DFT results

D03 Mn₃Si by PET-OMat-S (machine-learned potential) → mean atomic volume 11 Å3/atom; vs experiment: volume = 11.71 Å³/atom (diffraction)
BaCuSnO₄ (barium copper tin oxide) (I4mm) by DFT-PBEsol → mean atomic volume 14 Å3/atom
YTaO₄ (yttrium tantalum oxide) (P4̄m2), under 4.5 GPa pressure by DFT-r2SCAN → theoretical min. direct gap 3.349 eV; vs experiment: YTaO4 (C2/c) at ambient pressure: band gap = 5.0 eV (transmittance)
MnTe (manganese telluride) (Cmcm) by WC → theoretical bandgap energy 0.0 eV; vs experiment: MnTe (P63/mmc): band gap = 1.3 eV (roughly, an indirect gap, at liquid-helium temperature, on a bulk sample)
Pb₂ZrTiO₆ (lead zirconium titanium oxide) (P4/mmm) by DFT-r2SCAN (remark: doubtful) → average electron effective mass 0.82 m_e
BeGeCTe (I212121) by PET-MAD-S 1.6 (machine-learned potential) → VRH shear modulus G 54.45 GPa, E_Hill 137.1 GPa
Cs2AgInCl6 double perovskite (Fm-3m) by DFT-PBEsol → unit-cell edge length a 10.37 angstrom, mass per unit volume 4.172 g/cc, average nearest-neighbor distance ⟨dNN⟩ 2.770 angstrom; vs experiment: a = 10.469 Å (213 K, diffraction)
Mn3B (Cmcm) by MACE-MPA-0 (machine-learned potential) → K0 225 GPa
ZnMgSSe (P3m1), in the unit cell of CdZnSSe by r2SCAN+rVV10 → average electron effective mass 0.20 m_e
NiBr₂ (nickel bromide) (R3̄m), biaxially strained by +0.8% in the (0001) plane by DFT-PBE → net magnetic moment μ 0.7 μB per atom
FePd4 (R-3m) by MACE-MPA-0 (machine-learned potential) → formation energy -0.1 eV atom⁻¹
Na₂CoNiO₄ (sodium cobalt nickel oxide) (P3̄m1), +1.6% biaxial strain in (0001), no Poisson relaxation by DFT-PBEsol → net magnetic moment μ 0.1 μB per atom
fluorite-type GeO₂ by DFT (LDA) → mean atomic volume 9 Å3/atom; vs experiment: GeO2 (P42/mnm): volume = 9.21 Å³/atom (diffraction)
KSrBr₃ (potassium strontium bromide) (P4/mbm) by DFT-PBE → K0 17 GPa
SnTe (tin telluride), 2D sheet, -1.5% in-plane uniaxial strain perpendicular to the shortest lattice vector by DFT-PBE (remark: doubtful: the k-points may have missed a band edge, or a crossing of bands) → electron affinity (EA) 3.5 eV
rock-salt ZrC (Fm3̄m) by DFT-PBEsol → C44 157.4 GPa, isotropic Poisson ratio (VRH) 0.206, polycrystalline longitudinal sound velocity 8.329 km s⁻¹, shear sound speed (polycrystalline) 5.067 km s⁻¹, Debye temperature from elastic constants 714.5 K; vs experiment: C44 = 159.3 GPa (rock salt, single crystal), Poisson's ratio = 0.2 (single crystal, 298 K), longitudinal speed of sound = 8.24 km/s (298 K), Debye temperature = 700 K (from elastic constants, per gram-atom basis, average or preferred value)
Au₂LuB₂C (I4/mmm) by DFT-PBEsol → electronic density of states near the Fermi level (within about 0.2 eV) 0.225 states/eV per atom, intraband plasma frequency ωp (isotropic average) 5.057 eV, intraband plasma energy for polarisation parallel to the basal plane 5.246 eV, Drude ħω_p (c-axis component) 4.656 eV, ⟨ρλ⟩ (orientational average) 15.40 10⁻¹⁶ Ω m², ρλ perpendicular to the c-axis 14.02 10⁻¹⁶ Ω m²
TaWCrC (tantalum tungsten chromium carbide) (P3̄m1), ordering with P3̄m1 symmetry, 17% of pairs unlike by DFT (LDA) → electronic density of states near the Fermi level (within about 0.4 eV) 0.789 states/eV per atom, energy measured from that of the P3̄m1 ordering with an unlike-pair fraction of 0% -5.328 meV atom⁻¹
Ir₂CoNi₅Si₈ (iridium cobalt nickel silicide) (Pm), biaxially strained by +4.5% in the (001) plane by DFT-PBE → theoretical bandgap energy 0.0 eV
cotunnite-type SrH2 (Pnma) by DFT-PBEsol → mean atomic volume 14 Å3/atom; vs experiment: volume = 14.93 Å³/atom (293 K, diffraction)
W3MoS3Se5 (P3m1), -3% uniaxial strain along [11-20], other dimensions held by GFN1-xTB (tight binding) → elastic strain energy 9.973 meV atom⁻¹, uniaxial tensile stress (negative in compression) -6.102 GPa
Sr2NbTiO6 (I4/m) by MACE-MPA-0 (machine-learned potential) (remark: without LO-TO splitting) → top zone-centre optical mode 704 1/cm
Cd₃ZnS₄ (cadmium zinc sulfide) (P4̄3m) by DFT-PBEsol → theoretical bandgap energy 1.2 eV
NbW₃S₄Se₄ (P3m1) by DFT-PBEsol (remark: doubtful) → electronic density of states near the Fermi level (within about 0.4 eV) 0.209 states/eV per atom